Calculated properties

Task: estimate the r2SCAN result for a (11$\bar{2}$0)-oriented ZnGeAs$_{2}$ surface (R3m) (4.0 Å thick film).
Answer: VBM depth below vacuum 5.56 eV

Q: What does HSE06@PBE give for a sheet of ZrI2 (Pmn21) (2 layers) (remark: doubtful: the result may have an error that comes from the set-up or the analysis)?
A: The VBM depth below vacuum is 4.09 eV.

Q: What does PBEsol give for a (100)-oriented InGa$_{2}$N$_{3}$ surface (Cmc2$_{1}$) (14.9 Å thick film)?
A: The VBM depth below vacuum is 6.10 eV.

Q: What does r2SCAN give for a (100)-oriented GeZrO$_{4}$ surface (Cmmm) (6.5 Å thick film)?
A: The VBM depth below vacuum is 8.30 eV.

Task: estimate the r2SCAN+D3(BJ) result for a two-dimensional structure of 1T-SnSSe (number of layers: 2) (remark: doubtful).
Answer: VBM depth below vacuum 6.18 eV

Q: What does PBE give for a (11$\bar{2}$0)-oriented PbSiC$_{2}$ surface (P6$_{3}$mc) (6.8 Å thick film)?
A: The VBM depth below vacuum is 3.69 eV.

Task: estimate the r2SCAN result for a (110)-oriented zinc blende ZnS surface (F$\bar{4}$3m) (3.8 Å thick film).
Answer: VBM depth below vacuum 6.33 eV
When the (110) surface of ZnS (F-43m) is measured, the ionisation energy is 7.5 eV ((110) face, photoemission).

Task: estimate the HSE06@PBE result for a (10$\bar{1}$0)-oriented 2H-GaAs surface (13.8 Å thick film).
Answer: VBM depth below vacuum 5.20 eV
Experiment gives GaAs (F-43m) an ionisation energy of 5.5 eV (photoemission threshold).

Q: What does r2SCAN give for the (11-20) surface of AlBN2 (P3m1) (4.3 Å film)?
A: The VBM depth below vacuum is 5.04 eV.

Q: What does PBE give for a (001)-oriented diamond cubic Si surface (Fd$\bar{3}$m) (hydrogen-terminated film, 21.7 Å thick)?
A: The VBM depth below vacuum is 4.80 eV.

Q: What does PBE give for a (010)-oriented M'-YTaO$_{4}$ surface (P2/c) (5.5 Å thick film)?
A: The VBM depth below vacuum is 7.63 eV.

Q: What does PBEsol give for the (10-11) surface of PbSb2O6-type SrSb2O6 (P-31m) (3.5 Å film)?
A: The VBM depth below vacuum is 6.49 eV.

Task: estimate the AM05 result for a two-dimensional structure of In$_{5}$GaTe$_{2}$Se$_{4}$.
Answer: VBM depth below vacuum 5.53 eV

Task: estimate the PBE result for a (10$\bar{1}$0) slab of greenockite (CdS) (10.9 Å thick film).
Answer: VBM depth below vacuum 5.95 eV
In experiments on CdS (P63mc), the ionisation energy is 7.21 eV.

Task: estimate the r2SCAN result for a (11$\bar{2}$0)-oriented Sn$_{4}$C$_{3}$Ge surface (P3m1) (9.4 Å thick film).
Answer: VBM depth below vacuum 4.60 eV

Task: estimate the LDA result for a (11$\bar{2}$0)-oriented Ge$_{6}$SiC surface (P3m1) (9.5 Å thick film).
Answer: VBM depth below vacuum 4.40 eV